Simulation summary

We ran PBE on Ba2O3 (I41md) and found that its calculated E_g^dir is 3.173 eV.
When cubic BaTiO3 (Pm-3m) ((110)-plane biaxial strain: +3%) is calculated with rigid-ion Morse (force field), the E_strained − E_unstrained is 23.41 meV per atom and the mean in-plane stress σ_∥ (positive = tensile) is 9.300 GPa.
We ran PET-OMat-S (machine-learned potential) on Pd4ZnPb (P-6m2) and found that its modulus of rigidity (Hill average) is 21.26 GPa, its Hill-averaged Young's modulus is 60.36 GPa, its c11 is 175.5 GPa, its c12 is 141.0 GPa, its c13 is 74.40 GPa and its c33 is 203.2 GPa.
When PbAs2Se2Te2 (R-3m) is calculated with LDA, the formation energy is -0.19 eV per atom.
We ran r²SCAN on IrPt7 (Cmmm) and found that its density of states N(E) averaged over approximately E_F ± 0.2 eV is 1.573 states/eV per atom.
We ran PET-OMAD-S (machine-learned potential) on SnSi3CGe3 (Cm) and found that its formation energy is 0.26 eV per atom.
We ran PBEsol on CdZnS2 (R3m) ((10-10)-plane biaxial strain: -1%) and found that its volume per atom is 21.7 Å^3/atom.
When θ-Al2O3 (C2/m) ((001)-plane biaxial strain: +1.6%) is calculated with rigid-ion Morse (force field), the E_strained − E_unstrained is 5.016 meV per atom and the mean in-plane stress σ_∥ (positive = tensile) is 5.707 GPa.
When rhombohedral Sb is calculated with r²SCAN, the max. Γ phonon freq. (computed cell) is 157.9 cm-1.
We ran rev-vdW-DF2 on Mn2AsP2 (P63/mmc) ((11-20)-plane biaxial strain: +1.5%) and found that its density of states N(E) averaged over approximately E_F ± 0.2 eV is 0.740 states/eV per atom, its E_strained − E_unstrained is 4.349 meV per atom and its mean in-plane stress σ_∥ (positive = tensile) is 3.561 GPa.
We ran MS2 on Chevrel phase Mo6CaS8 (remark: doubtful) and found that its density of states N(E) averaged over approximately E_F ± 0.4 eV is 0.447 states/eV per atom.
When PtCoNi2Si4 (Pm) is calculated with MACE-MPA-0 (machine-learned potential), the volume per atom is 12.8 Å^3/atom.
When TlGaTi2S6 (Pmm2) (-0.5% strain applied along the [100] axis) is calculated with PBEsol, the volume per atom is 22.7 Å^3/atom.
We ran PBEsol on Co2GeSi (P21/m) and found that its mean distance d_avg of the 10 nearest atoms from the Co site is 2.521 Å.
When BiVTe4 (P-6m2) is calculated with PBE+D3(BJ), the density of states N(E) averaged over approximately E_F ± 0.2 eV is 0.582 states/eV per atom, the spin polarisation near the Fermi level is -25.29 % and the maximum local spin moment is 0.878 μB.
When A-type Lu2O3 is calculated with revPBE+D3, the volume per atom is 13.0 Å^3/atom. Experimentally, Lu2O3 (I213) has a volume of 14.02 Å³/atom (diffraction).
We ran PBE on Co3NiSiGe (P3m1) and found that its calculated VBM–CBM gap is 0.00 eV.
We ran PBE on Mg2LaNbO6 (Fm-3m) (remark: doubtful: it includes the strain energy of another functional's geometry) and found that its formation energy is -2.14 eV per atom.
We ran PBEsol on AgCu2 (P-3m1) and found that its density of states N(E) averaged over approximately E_F ± 0.2 eV is 0.287 states/eV per atom and its mean Fermi velocity ⟨v_F⟩ is 11.29 10⁵ m/s.
When tetragonal PbTiO3 (P4mm) (+0.8% strain applied along the [001] axis) is calculated with PBE, the E_strained − E_unstrained is -0.018 meV per atom and the uniaxial normal stress (compression negative) is 0.225 GPa.
We ran PW91 on BaPbTi2O6 (Pmm2) (+3% [001]/[010] shear strain) (remark: doubtful) and found that its direction-averaged hole mass m_h (harmonic mean) is 1.051 m0.
When Ge4STe3 (Pm) ((001)-plane biaxial strain: +1.5%) is calculated with rev-vdW-DF2 (remark: doubtful), the distance from Ge to its farthest first-shell neighbor is 3.310 Å.
When Ga2PAs (P3m1) ((10-10)-plane biaxial strain: -3%) is calculated with PBE, the volume per atom is 21.6 Å^3/atom.
We ran PBE on HgCd2STe2 (P3m1) and found that its volume per atom is 32.9 Å^3/atom.